DFT results

When pyrochlore Ca2Ta2O7 is calculated with PET-OMAD-S (machine-learned potential), the mean atomic volume is 12.8 A^3/atom. In experiments on it, the volume is 12.67 Å³/atom (diffraction). We ran TPSS on K6AsBi (P-6m2) and found that its computed smallest valence-to-conduction band gap at the same k-point is 0.204 eV. We ran r2SCAN on Ga2Al5P4As3 (R3m) (+0.5% biaxial strain in the (10-10) plane) and found that its orientationally averaged effective hole mass (harmonic average) is 0.312 m_0, its strain energy is 0.557 meV/atom and its average in-plane normal stress (+ tensile, − compressive) is 0.859 GPa. We ran PET-OMat-S (machine-learned potential) on titanium niobium carbide (Ti2Nb2C3) (R-3m) and found that its bulk elastic modulus is 209 GPa.